First-principles data

SevenNet-0 (machine-learned potential) run on Ni2V in Cmcm finished: cell volume per atom = 11.4 A^3/atom; vs experiment: Ni2V (Immm): volume = 11.57 Å³/atom (diffraction)
GFN1-xTB (tight binding) run on Ge2SiSn in P3m1, under uniaxial strain of +1.5% in the [1-100] direction finished: min. optical phonon freq. at Γ (imag. as negative) = 25.58 cm⁻¹
PBEsol run on CSi7 in Pm finished: electronic DOS in a window of about ±0.2 eV centered on the Fermi energy = 0.090 states/eV per atom
r2SCAN run on Al2BGaP4 in R3m, (0001) biaxial strain, ε_∥ = +2.4%, ε_⊥ = 0 finished: energy difference ΔE with respect to the unstrained lattice = 14.47 meV per atom, ⟨σ_∥⟩ (tension positive) = 5.021 GPa
PBEsol run on Al2As3Ga in C222 finished: ΔE_f = -0.39 eV per atom
r2SCAN run on O2Sn in P6_322 finished: maximum zone-centre vibrational frequency of the computational cell = 958.1 cm⁻¹
PBEsol run on Al2N4ScY in R3m (remark: doubtful: the gap is so narrow that the bands may be inverted) finished: harmonic average of the effective mass of holes over crystal directions = 0.417 m0
r2SCAN run on LaNiSc2 in P4mm finished: electronic DOS in a window of about ±0.2 eV centered on the Fermi energy = 1.394 states/eV per atom, average v_F = 2.237 10⁵ m/s, direction-averaged Drude plasma frequency = 3.034 eV, unscreened plasma energy in the basal plane = 3.340 eV, Drude plasma frequency for light polarized along c = 2.306 eV, ⟨ρλ⟩ (orientational average) = 14.98 10⁻¹⁶ Ω m²